{"compound": "montroydite (mercury monoxide)", "space_group": "Pnma", "system": "bromine substituting for oxygen, 1 out of 16", "method": "rVV10", "substitution energy [eV]": 1.12}
{"compound": "ordered W0.25Mo0.75", "space_group": "Immm", "system": "tantalum substituting for molybdenum (next to 6 Mo and 2 W), Ta doping level: 16.7%", "method": "DFT-PBEsol", "electronic density of states near the Fermi level (within about 0.4 eV) [states/eV per atom]": 0.511}
{"compound": "ordered AlP0.5As0.5", "space_group": "R3m", "method": "DFT-PBE", "unit-cell edge length a [Å]": 3.971, "cell length c [Å]": 19.46}
{"compound": "SnPbSe2", "space_group": "P4/mmm", "method": "PET-MAD-S 1.6 (machine-learned potential)", "modulus of rigidity (Hill average) [GPa]": 23.78, "VRH-averaged elastic modulus E [GPa]": 61.29, "ΔH_mix relative to PbSe (Fm-3m) and SnSe (Fm-3m) [meV atom⁻¹]": 4.767, "VRH Poisson's ratio": 0.289, "polycrystalline longitudinal sound velocity [km s⁻¹]": 3.373, "polycrystalline shear wave velocity [km s⁻¹]": 1.839}
{"compound": "TaZrTe2S2", "space_group": "P2/m", "method": "r²SCAN+rVV10", "electronic density of states near the Fermi level (within about 0.4 eV) [states/eV per atom]": 0.440}
{"compound": "CaO (burnt lime)", "system": "(001) surface, 7.2 Å thick", "experiment": "bulk CaO (Fm-3m): band gap 6.9 eV (direct, from optical data)", "method": "HSE06@PBE", "theoretical energy band gap [eV]": 4.25}
{"compound": "SrB6 (strontium boride)", "space_group": "Pm-3m", "system": "(110) surface, 11.8 Å thick", "method": "PBEsol+D3", "remark": "doubtful: it includes the strain energy of another functional's geometry", "surface energy σ [J m-2]": 3.27}
{"compound": "Mg6SbAs3", "space_group": "Cm", "system": "neutral Mg vacancy (site 6 of 6), 30-atom cell", "method": "DFT-PBE", "remark": "doubtful", "total spin moment m_s of the cell [μ_B]": 0.120, "maximum spin magnetic moment on a single atom [μ_B]": 0.006}
{"compound": "TiZrS2Se2", "space_group": "P-3m1", "system": "neutral hydrogen in an interstitial position, 24-atom simulation cell", "method": "PBE+D3(BJ)", "electronic density of states near the Fermi level (within about 0.4 eV) [states/eV per atom]": 0.328}
{"compound": "SnSSe", "space_group": "P21/m", "system": "2D slab, N = 2 layers", "experiment": "SnSSe (alloy, P-3m1): band gap 1.59 eV (nanostructure, diffuse reflectance)", "method": "HSE03", "theoretical energy band gap [eV]": 1.29}
{"compound": "ordered GaP0.4Sb0.6", "space_group": "Imm2", "method": "DFT-PBEsol", "heat of formation [eV per atom]": -0.19}
{"compound": "(11-20) ordered In0.5Ga0.5As surface", "space_group": "P3m1", "system": "6.3 Å thick", "method": "DFT-PBEsol", "remark": "doubtful: it includes the strain energy of another functional's geometry", "surface energy σ [J m-2]": 0.54}
{"compound": "ordered Ge1.5Si1.5N4", "space_group": "R3", "system": "oxygen substituting for nitrogen (next to 3 Si), 1 out of 16", "method": "DFT-PBE", "theoretical max. energy gap near E_F [eV]": 2.711, "theoretical energy gap between occupied and unoccupied states [eV]": 0.000}
{"compound": "BN (boron nitride)", "space_group": "P-6m2", "system": "neutral nitrogen vacancy (site 2 of 2), 48-atom host supercell, B-rich regime", "method": "DFT (LDA)", "remark": "doubtful: it includes the strain energy of another functional's geometry", "energy of formation [eV]": 5.39}
{"compound": "ordered Hg0.2Mg0.8S", "space_group": "Cm", "system": "chlorine substituting for sulfur (site 2 of 5), 1 out of 15", "method": "DFT-PBEsol", "remark": "doubtful: the moment doesn't fit the electron count, so bands are partly filled on this k-mesh", "total spin moment m_s of the cell [μ_B]": 0.556, "maximum spin magnetic moment on a single atom [μ_B]": 0.054}
{"compound": "Al6As5P", "space_group": "Cm", "method": "hybrid DFT (HSE06)", "theoretical energy band gap [eV]": 2.17}
{"compound": "MgSnN2 (magnesium tin nitride)", "space_group": "R3m", "system": "neutral magnesium antisite on the tin site, 28-atom cell, chemical potentials of the pure elements", "method": "RPBE", "remark": "doubtful: it includes the strain energy of another functional's geometry", "energy of formation [eV]": 0.12}
{"compound": "(11-20) rhombohedral lithium metaniobate surface", "space_group": "R3c", "system": "10.4 Å thick", "experiment": "LiNbO3 (R3c): electron affinity 1.5 eV", "method": "DFT-PBE", "electron affinity χ [eV]": 3.51}
{"compound": "cubic silicon diphosphide", "system": "neutral phosphorus vacancy, 24-atom simulation cell", "method": "PBEsol+D3(BJ)", "electronic density of states near the Fermi level (within about 0.4 eV) [states/eV per atom]": 0.199}
{"compound": "In2GaPAs2", "space_group": "P3m1", "system": "(11-20) surface, 8.4 Å film", "method": "DFT-PBE", "average distance from each atom to its closest neighbor [Å]": 2.513, "slab thickness between the outermost nuclei [Å]": 7.199, "minimum atomic pair distance r_min [Å]": 2.345}
{"compound": "WMoS3Te", "system": "2D slab", "method": "DFT-PBE", "theoretical energy band gap [eV]": 1.55}
{"compound": "beta-divanadium nitride", "space_group": "P-31m", "system": "neutral nitrogen vacancy (site 2 of 2), 27-atom simulation cell", "method": "DFT-PBEsol", "average outward relaxation of the first-neighbor shell around the defect [Å]": -0.014, "largest atomic shift in the host crystal [Å]": 0.024}
{"compound": "WMoSe2Te2", "space_group": "P3m1", "system": "neutral molybdenum vacancy, 24-atom simulation cell", "method": "PBE+D3(BJ)", "average outward relaxation of the first-neighbor shell around the defect [Å]": -0.073, "largest atomic shift in the host crystal [Å]": 0.123}
{"compound": "AlAs", "system": "(110) film, about 12 Å thick, with Sb for the outermost As", "method": "DFT-PBE", "ionization potential (IP) [eV]": 4.74}